First-principles data

| formula | symmetry | case | method | remark | result | observed |
|---|---|---|---|---|---|---|
| Pt7CoSi8 | Pm | - | DFT-PBE | - | formation energy per atom -0.7 eV/atom | - |
| ordered GaP0.25As0.75 | R3m | [0001] axis strained uniaxially by -1.5% | PET-OMAD-S (machine-learned potential) | - | volume 22 Å3/atom | - |
| Li2HOI | Pnma | - | DFT-PBEsol | - | volume 19 Å3/atom | volume 19.12 Å³/atom (diffraction) |
| AlBi2ScO6 | R3 | - | RPBE | - | theoretical E_g 3.2 eV | - |
| Ag2CoSb | Fm-3m | - | PET-OMat-S (machine-learned potential) | not the ground state | wavenumber of the lowest-lying optical phonon at the Brillouin zone centre (negative if imaginary) 45.72 cm-1 | - |
| Al2GaPAs2 | P3m1 | [0001] axis strained uniaxially by -0.75% | GFN1-xTB (tight binding) | - | energy relative to the unstrained structure 0.418 meV/atom; tension-positive uniaxial stress -0.805 GPa | - |
| Ge2Sb2S2Te3 | Cm | - | DFT-PBE | - | volume 30 Å3/atom | - |
| AlGaInSb3 | P3m1 | - | PET-MAD-S 1.6 (machine-learned potential) | - | VRH shear modulus G 24.00 GPa; Young's modulus (Voigt–Reuss–Hill average) 61.44 GPa; C11 82.23 GPa; C12 29.92 GPa; C13 25.75 GPa; C33 92.19 GPa | - |
| Ag2Co2As | Cccm | - | DFT-PBE | - | formation energy per atom 0.2 eV/atom | - |
| ReSnTe4 | P2/m | - | DFT (LDA) | doubtful: it includes the strain energy of another functional's geometry | formation energy per atom 0.0 eV/atom | - |
| NbNi3Li2O8 | P63mc | - | DFT-PBE | - | theoretical E_g 0.0 eV | - |
| gallium(III) nitride | - | - | DFT (LDA) | - | static dielectric constant ε_0 10 | static permittivity 9 (wurtzite) |